{"compound": "rhombohedral SiGe", "space_group": "R-3m", "system": "+1% (0001) biaxial strain, out-of-plane dimension fixed", "expt.": "Si0.5Ge0.5 (diamond-type random alloy, Fd-3m): highest zone-centre phonon = 490 cm⁻¹ (film, 300 K, Raman scattering)", "method": "PET-MAD-S 1.6 (machine-learned potential)", "remark": "without LO-TO splitting", "top zone-centre optical mode [1/cm]": 461}
{"compound": "trigonal HfSSe", "space_group": "P3m1", "method": "PBE+D3(BJ)", "remark": "doubtful", "mean atomic volume [A^3/atom]": 23}